Simulation summary

ε-InSe, 2D sheet, 2 layers by PBE+D3(BJ) -> EA 4.61 eV; vs expt.: InSe (layered, R3m): electron affinity 4.45 eV (few layers)
monoclinic Ga6P5As [No. 5] by DFT-PBEsol -> hole effective mass mh* harmonically averaged over directions 0.173 m_0
tetragonal ordered Sn0.5Si0.5C [No. 115] by LAK -> average volume per atom 13.2 Å³/atom
monoclinic ordered Sc0.125Al0.875N [No. 6], neutral Sc-on-Al antisite defect (site 4 of 7), 32-atom cell, from the pure elements by DFT-r2SCAN (remark: doubtful: it includes the strain energy of another functional's geometry) -> formation energy -0.11 eV
rocksalt PbSe [No. 225], neutral Se-on-Pb antisite defect, 32-atom cell by DFT-PBE -> computed HOMO-LUMO gap 0.000 eV
CoP, film with its surfaces parallel to the (100) planes, about 8 Å thick, with B for the outermost P by DFT (LDA) -> mean density of states in a window of roughly ±0.2 eV centred on EF 0.627 states/eV per atom
anti-Th3P4-type La4Sb3, Pb atom occupying a Sb lattice site, 8.33% Pb by DFT-PBE -> mean density of states in a window of roughly ±0.4 eV centred on EF 0.838 states/eV per atom
trigonal SiC [No. 156], Al atom occupying a Si lattice site (site 2 of 5), 1 in 20 by DFT-PBEsol -> lattice parameter along the a axis 3.090 angstrom, c-axis lattice parameter 12.69 angstrom, mean distance between the dopant and its 4 nearest neighbours 1.980 angstrom, relative change in volume per atom 0.804 %
BiSbSeTe2, neutral vacant Te site (next to 2 Bi and 1 Sb) in a sheet, 20-atom cell, from the pure elements by PW91 (remark: doubtful: it includes the strain energy of another functional's geometry) -> formation energy 1.29 eV
rhombohedral SnBiSbSe4 [No. 160], 2D sheet, 2 layers by PBE0 -> computed E_gap 1.16 eV
1T-SnSe2, 2D sheet, 4 layers by PBE+D3(BJ) -> E_vac − E_VBM 5.86 eV
cubic PdRu3 [No. 221], (111)-oriented surface, 8.7 Å film by DFT-PBEsol -> mean nearest-neighbour distance 2.587 angstrom, film thickness measured between the outermost atomic centers 6.603 angstrom, minimum interatomic distance 2.562 angstrom
orthorhombic Ba3Sc2S6 [No. 69] by DFT-PBEsol -> computed largest gap near EF 0.958 eV, computed HOMO-LUMO gap 0.958 eV
AlB2-type MnB2 [P6/mmm], neutral Mn vacancy, 24-atom cell, B-rich by revTPSS (remark: doubtful: it includes the strain energy of another functional's geometry) -> formation energy 0.90 eV
orthorhombic ordered Mg0.5Zn0.5O [No. 59], (100)-oriented surface, 6.1 Å film by revTPSS (remark: doubtful: it includes the strain energy of another functional's geometry) -> γ_surf 1.21 J/m²
pyrite-type PtP2, (001)-oriented surface, 11.4 Å film by DFT-PBE (remark: doubtful: it includes the strain energy of another functional's geometry) -> γ_surf 1.43 J/m²
LaY5O9 [Cm], Sr substituting for Y (site 3 of 5), 20% Sr by DFT-PBE -> total magnetic moment per cell 1 μ_B, largest on-site spin moment 0.277 μ_B
triclinic ScInSiGeO7 [No. 1] by MACE-MPA-0 (machine-learned potential) (remark: doubtful: the cell and its end members may not have kept one structure) -> energy of mixing ΔE_mix (reference states: ScInSi2O7 and ScInGe2O7, both in space group C2) 4.543 meV/atom
tetragonal Fe2CoNi [No. 123], (110)-oriented surface, 6.2 Å film by DFT-PBE -> net magnetization 2.03 Bohr magnetons per atom
SnSi5C6 [P3m1], neutral Si vacancy (site 2 of 5), 48-atom cell, from the pure elements by DFT-PBEsol (remark: doubtful: the cell isn't fully relaxed) -> formation energy 7.04 eV
monoclinic ordered Sn0.5Ge0.5O2 [No. 5] by DFT-PBEsol -> formation energy -1.47 eV per atom
α-WB [No. 141], (110)-oriented surface, 6.6 Å film by rev-vdW-DF2 (remark: doubtful: it includes the strain energy of another functional's geometry) -> γ_surf 2.66 J/m²
trigonal ordered SnSi1.5Ge0.5C2 [No. 156], (11-20)-oriented surface, 6.9 Å film by DFT-r2SCAN (remark: doubtful: the gap is so narrow that the bands may be crossed or inverted) -> computed direct gap Eg,dir 0.059 eV
trigonal ordered Ge0.625Si0.375 [No. 156], Sb atom occupying a Ge lattice site (site 4 of 10), 10% Sb by DFT-r2SCAN -> computed HOMO-LUMO gap 0.000 eV